MACE-MPA-0 (machine-learned potential) predicts that ScAlSi2 (P-3m1) has a Voigt–Reuss–Hill shear modulus of 30.12 GPa, an E_Hill of 80.82 GPa, a single-crystal elastic constant C11 of 117.2 GPa, a single-crystal elastic constant C12 of 71.25 GPa, a single-crystal elastic constant C13 of 66.03 GPa and a single-crystal elastic constant C33 of 124.5 GPa. MACE-MPA-0 (machine-learned potential) gives Li6TiY2 (P6/mmm) a Voigt–Reuss–Hill shear modulus of 13.40 GPa, an E_Hill of 34.97 GPa, a single-crystal elastic constant C11 of 46.27 GPa, a single-crystal elastic constant C12 of 26.06 GPa, a single-crystal elastic constant C13 of 21.01 GPa and a single-crystal elastic constant C33 of 41.13 GPa. PET-MAD-S 1.6 (machine-learned potential) predicts that Sn2CdPbSe4 (Cmme) has a Voigt–Reuss–Hill shear modulus of 24.65 GPa, an E_Hill of 63.81 GPa, a highest zone-center phonon frequency of the computed cell of 158.2 cm^-1, a ΔE relative to the I4/mmm configuration of 6.914 meV atom⁻¹, a Voigt-Reuss-Hill Poisson ratio ν_VRH of 0.294 and a polycrystalline longitudinal elastic wave velocity vl of 3.539 km/s. PET-OMat-S (machine-learned potential) gives Pd2Ni7 (P-62m) a Voigt–Reuss–Hill shear modulus of 30.57 GPa, an E_Hill of 86.86 GPa, a single-crystal elastic constant C11 of 250.6 GPa, a single-crystal elastic constant C12 of 193.8 GPa, a single-crystal elastic constant C13 of 109.7 GPa and a single-crystal elastic constant C33 of 317.3 GPa. MACE-MPA-0 (machine-learned potential) predicts that Au2Cu3NiGa2 (Amm2) has a Voigt–Reuss–Hill shear modulus of 29.95 GPa, an E_Hill of 83.18 GPa, a Voigt-Reuss-Hill Poisson ratio ν_VRH of 0.389, a polycrystalline longitudinal elastic wave velocity vl of 3.804 km/s, a vt (polycrystal) of 1.624 km/s and a Debye temperature ΘD from the average sound velocity of 225.1 K. DFT-PBEsol predicts that ZrMnPd6 (P4/mmm) has a Voigt–Reuss–Hill shear modulus of 75.78 GPa, an E_Hill of 200.2 GPa, a single-crystal elastic constant C11 of 246.4 GPa, a single-crystal elastic constant C12 of 153.1 GPa, a single-crystal elastic constant C13 of 157.9 GPa and a single-crystal elastic constant C33 of 245.0 GPa. SevenNet-l3i5 (machine-learned potential) gives Ni8VTi (Pmmm) a Voigt–Reuss–Hill shear modulus of 62.80 GPa, an E_Hill of 169.7 GPa, a Voigt-Reuss-Hill Poisson ratio ν_VRH of 0.351, a polycrystalline longitudinal elastic wave velocity vl of 5.763 km/s, a vt (polycrystal) of 2.760 km/s and a Debye temperature ΘD from the average sound velocity of 410.0 K. PET-MAD-S 1.6 (machine-learned potential) predicts that AuPd2Ta (R-3m) has a Voigt–Reuss–Hill shear modulus of 31.69 GPa, an E_Hill of 88.55 GPa, a single-crystal elastic constant C11 of 180.5 GPa, a single-crystal elastic constant C12 of 122.5 GPa, a single-crystal elastic constant C13 of 115.2 GPa and a single-crystal elastic constant C33 of 229.2 GPa. BEEF-vdW gives Cs2NaSbBr6 (Fm-3m) a Voigt–Reuss–Hill shear modulus of 8.52 GPa, an E_Hill of 21.51 GPa, a single-crystal elastic constant C11 of 29.30 GPa, a single-crystal elastic constant C12 of 8.02 GPa and a single-crystal elastic constant C44 of 7.34 GPa. PBEsol+D3(BJ) gives GaKGeO4 (I-4) a Voigt–Reuss–Hill shear modulus of 24.35 GPa, an E_Hill of 63.03 GPa, a single-crystal elastic constant C11 of 116.6 GPa, a single-crystal elastic constant C12 of 28.13 GPa and a single-crystal elastic constant C13 of 33.13 GPa. SevenNet-l3i5 (machine-learned potential) predicts that PdCN2 (P63/mmc) has a Voigt–Reuss–Hill shear modulus of 30.78 GPa, an E_Hill of 85.42 GPa, a highest zone-center phonon frequency of the computed cell of 2006 cm^-1, a Voigt-Reuss-Hill Poisson ratio ν_VRH of 0.388, a polycrystalline longitudinal elastic wave velocity vl of 5.697 km/s and a vt (polycrystal) of 2.440 km/s. SevenNet-l3i5 (machine-learned potential) predicts that PtVGe (P21/m) (remark: doubtful: it relaxed to a cell whose proportions differ from the given one's by over 8%) has a Voigt–Reuss–Hill shear modulus of 34.59 GPa, an E_Hill of 97.20 GPa, a Voigt-Reuss-Hill Poisson ratio ν_VRH of 0.405, a polycrystalline longitudinal elastic wave velocity vl of 4.223 km/s, a vt (polycrystal) of 1.686 km/s and a Debye temperature ΘD from the average sound velocity of 233.2 K. PET-OMAD-S (machine-learned potential) predicts that CoSi (P213) (on the lattice of VSi) has a Voigt–Reuss–Hill shear modulus of 48.13 GPa, an E_Hill of 104.5 GPa, a single-crystal elastic constant C11 of 78.18 GPa, a single-crystal elastic constant C12 of 23.85 GPa, a single-crystal elastic constant C44 of 70.57 GPa and a Voigt-Reuss-Hill Poisson ratio ν_VRH of 0.085. In the lab, unstrained CoSi (P213) shows a C11 of 354.3 GPa (single crystal, 6.5 K, sound velocities), a C12 of 131.3 GPa (single crystal, 300 K) and a C44 of 115.9 GPa (single crystal, 300 K). PET-OMat-S (machine-learned potential) gives InGa2BP4 (R3m) a Voigt–Reuss–Hill shear modulus of 43.73 GPa, an E_Hill of 110.6 GPa, a single-crystal elastic constant C11 of 128.6 GPa, a single-crystal elastic constant C12 of 46.79 GPa, a single-crystal elastic constant C13 of 43.82 GPa and a single-crystal elastic constant C33 of 187.2 GPa. DFT-PBEsol predicts that Mg2ZrPbO6 (R3) (on the lattice of Mg2ZrSnO6) has a Voigt–Reuss–Hill shear modulus of 76.65 GPa, an E_Hill of 198.9 GPa, a single-crystal elastic constant C11 of 288.2 GPa, a single-crystal elastic constant C12 of 139.7 GPa and a single-crystal elastic constant C13 of 104.1 GPa. MACE-MPA-0 (machine-learned potential) predicts that KLiHgAs (R3m) has a Voigt–Reuss–Hill shear modulus of 9.00 GPa, an E_Hill of 23.40 GPa, a single-crystal elastic constant C11 of 47.82 GPa, a single-crystal elastic constant C12 of 18.03 GPa, a single-crystal elastic constant C13 of 9.39 GPa and a single-crystal elastic constant C33 of 22.42 GPa.